InGa₃AlSb₅ (indium gallium aluminum antimonide) (R3m, no. 160) (biaxial ε∥ = -1%, (0001) plane) was studied in HISS, where its volume equals 29.2 A^3/atom.

the Pd-Au-Zn compound PdAu₂Zn₂ (R3̄m, no. 166) (at a pressure of 6 GPa) was studied in LAK, where its density of states within about 0.2 eV of the Fermi energy equals 0.206 states/eV per atom.

Within DFT (r2SCAN), SrThBr6 (R-3) (-2% biaxial strain in the (0001) plane) is found to have a strain along the (0001) plane normal of 1.931 %.

Within DFT (r2SCAN), TaAsO₅ (P4/n, no. 85) (remark: doubtful: two programs disagree under PBEsol) is found to have an average nearest-neighbour interatomic distance of 1.719 angstrom and a mean separation ⟨d⟩ between arsenic and its 4 closest neighbors of 1.676 angstrom.

the Zr-Pd-Zn compound ZrPd₂Zn₃ (P4mm, no. 99) was studied in mBEEF, where its density of states within about 0.2 eV of the Fermi energy equals 0.576 states/eV per atom.

Within DFT (r2SCAN), Ga₅InB₂Sb₈ (R3m, no. 160) (-3% uniaxial strain parallel to [112̄0]) is found to have an energy relative to the unstrained structure of 7.309 meV/atom and an applied uniaxial stress (σ > 0 for tension) of -2.912 GPa.

Within DFT (r2SCAN), the Nb-Ag-Cu compound NbAg₂Cu (P4/mmm, no. 123) (lattice fixed to that of NbRu₂Cu) is found to have a total magnetic moment per atom of 0.65 μ_B/atom.

Na₂PbSnCl₆ (sodium lead tin chloride) (R3, no. 146) was studied in DFT (r2SCAN), where its volume equals 28.7 A^3/atom.

CaNi2Al (R-3m) was studied in hybrid DFT (HSE06), where its density of states within about 0.2 eV of the Fermi energy equals 0.476 states/eV per atom and its mean magnitude of the group velocity on the Fermi surface equals 5.919 10⁵ m/s.

CrSi₂ (chromium silicide) (Fddd, no. 70) (biaxial ε∥ = +3%, (001) plane) was studied in GAM, where its energy relative to the unstrained structure equals 31.94 meV/atom and its ⟨σ∥⟩ (tension positive) equals 15.50 GPa.

Within DFT (r2SCAN), Ca₂HfNbN₄ (calcium hafnium niobium nitride) (P2/m, no. 10) is found to have a density of 6.766 g/cm3, an average nearest-neighbour interatomic distance of 2.253 angstrom, a unit cell dimension a of 5.588 angstrom, a lattice constant b of 3.223 angstrom, a c-axis length of 5.856 angstrom and a ∠(a, c) of the conventional cell of 108.4 degrees.

Within DFT (r2SCAN), Al₄N₂PAs (P3m1, no. 156) is found to have a volume of 15.5 A^3/atom.

Within optB86b-vdW, ZrSn₂Te₆ (zirconium tin telluride) (C2/m, no. 12) (remark: doubtful: it includes the strain energy of another functional's geometry) is found to have a formation energy from the elements of -0.34 eV/atom.

TaMoN₂ (tantalum molybdenum nitride) (Pmma, no. 51) was studied in mBEEF, where its density of states within about 0.2 eV of the Fermi energy equals 0.428 states/eV per atom.

Pd₅SnGe (palladium tin germanide) (P4/mmm, no. 123) was studied in optB88-vdW, where its formation energy from the elements equals -0.48 eV/atom.

Al₇P₂As₃Sb₂ (R3m, no. 160) was studied in PET-MAD-S 1.6 (machine-learned potential), where its G_Hill equals 37.13 GPa, its E_Hill equals 93.50 GPa, its elastic modulus C11 equals 117.8 GPa, its elastic modulus C12 equals 40.20 GPa, its elastic modulus C13 equals 32.95 GPa and its elastic modulus C33 equals 134.9 GPa.

Within OFR2, the V-Rh compound VRh₇ (Fm3̄m, no. 225) is found to have a formation energy from the elements of -0.19 eV/atom.

Tl₄SbAsBi₂ (I4̄, no. 82) was studied in WC, where its formation energy from the elements equals 0.23 eV/atom.

SiPb (Iba2, no. 45) was studied in HSE12s, where its density of states within about 0.2 eV of the Fermi energy equals 0.223 states/eV per atom.

AgCaSeCl (R3̄m, no. 166) was studied in r2SCAN+D3(BJ), where its min. optical phonon freq. at Γ (imag. as negative) equals 49.94 1/cm.

Al₃BP₃Sb (Pmm2, no. 25) was studied in hybrid DFT (HSE06), where its volume equals 20.0 A^3/atom.

Pb₂In₂O₅ (lead indium oxide) (P4/mmm, no. 123) was studied in DFT-LDA, where its elastic modulus C44 equals 23.11 GPa.

Experimentally, unstrained BaCu2Se2 (Pnma) has a band gap of 1.8 eV (powder, 295 K, diffuse reflectance). Within GW (G0W0 from HSE06), BaCu2Se2 (P-3m1) (on the lattice of SrCu2Se2) is found to have a calculated minimum direct band gap of 1.773 eV.

PbMg₂SiP₄ (I4̄, no. 82) was studied in rVV10, where its orientationally averaged effective hole mass (harmonic average) equals 0.274 m₀, its G_Hill equals 27.61 GPa, its E_Hill equals 71.55 GPa, its elastic modulus C11 equals 85.45 GPa and its elastic modulus C12 equals 44.79 GPa.

Within DFT-LDA, CuAu-ordered AlCuSe₂ (+1.6% uniaxial strain parallel to [110]) is found to have an energy relative to the unstrained structure of 0.617 meV/atom and an applied uniaxial stress (σ > 0 for tension) of 0.607 GPa.

the Au-Ag compound Au₃Ag (Pmm2, no. 25) was studied in EAM (force field), where its volume equals 16.9 A^3/atom.

Within GW (G0W0 from r2SCAN), NaScS₂ (sodium scandium sulfide) (R3̄m, no. 166) (lattice fixed to that of NaAlS₂) is found to have a calculated Eg of 2.75 eV.

Within DFT (r2SCAN), Hf₂V₃NbN₆ (hafnium vanadium niobium nitride) (P6̄m2, no. 187) is found to have a volume of 9.9 A^3/atom.

the V-Nb compound VNb₂ (I4/mmm, no. 139) was studied in DFT-LDA, where its density of states within about 0.2 eV of the Fermi energy equals 1.498 states/eV per atom and its mean magnitude of the group velocity on the Fermi surface equals 4.097 10⁵ m/s.

the Ca-Sc-Pt compound CaSc₂Pt₃ (P4/mmm, no. 123) was studied in SOGGA, where its density of states within about 0.2 eV of the Fermi energy equals 0.539 states/eV per atom.

Within DFT-LDA, the Fe-Ga compound Fe₅Ga (Cmmm, no. 65) is found to have a density of states within about 0.2 eV of the Fermi energy of 0.951 states/eV per atom, a spin polarization around the Fermi energy of -16.67 % and a maximum atom-resolved spin moment of 2.310 μ_B.

La₃YAs₄ (lanthanum yttrium arsenide) (Cmmm, no. 65) was studied in hybrid DFT (HSE06), where its compression modulus equals 72 GPa.